Computed values

HSE06+D3 gives C13H10N4Te5 [C2, No. 5] an average volume per atom of 15.2 A^3/atom.
vdW-DF2 gives Sr3SnSe [Pm-3m, No. 221] an average volume per atom of 41.6 A^3/atom.
PET-MAD-S 1.6 (machine-learned potential) predicts that Ba3ZnAlSn2 [Imm2, No. 44] has an average volume per atom of 35.4 A^3/atom.
GGA-PBEsol predicts that PbHg4S5 [P3m1, No. 156] has an average volume per atom of 27.0 A^3/atom.
GGA-PBEsol predicts that SnGe12C3 [Pm, No. 6] has an average volume per atom of 19.0 A^3/atom.
Measurements on unstrained Ni (Fm-3m) find a volume of 10.94 Å³/atom (diffraction). GGA-PBEsol predicts that Ni (nickel) [Fm-3m, No. 225] (-1.5% uniaxial deformation along [111]) has an average volume per atom of 10.3 A^3/atom.
r2SCAN+rVV10 predicts that K5AgO2Se [P4/mmm, No. 123] (+1% uniaxial deformation along [001]) has an average volume per atom of 27.9 A^3/atom.
GGA-PBEsol predicts that Ga3Al5PAs7 [R3m, No. 160] has an average volume per atom of 22.5 A^3/atom.
HSE predicts that LuAuO2 [R-3m] has an average volume per atom of 15.9 A^3/atom.
GGA-PBEsol predicts that Mg3HgZn4S8 [P3m1, No. 156] has an average volume per atom of 21.2 A^3/atom.
rev-vdW-DF2 gives MoSeTe [Cm] (-0.5% biaxial strain in the (100) plane) an average volume per atom of 22.8 A^3/atom.
r²SCAN predicts that Sr3TiAl2O9 [P-3m1, No. 164] (+1% uniaxial deformation along [0001]) has an average volume per atom of 11.4 A^3/atom.
r²SCAN predicts that B4P3Sb [Amm2, No. 38] has an average volume per atom of 13.2 A^3/atom.
HSE gives Mn6NiAs2 [P-62m] (remark: doubtful) an average volume per atom of 17.3 A^3/atom.
DFT-LDA predicts that Sn3CdO4 [Amm2, No. 38] has an average volume per atom of 16.4 A^3/atom.
GGA-PBEsol gives Pd3Ni3GeSi5 [P4mm, No. 99] (-3.6% uniaxial deformation along [110]) an average volume per atom of 12.7 A^3/atom.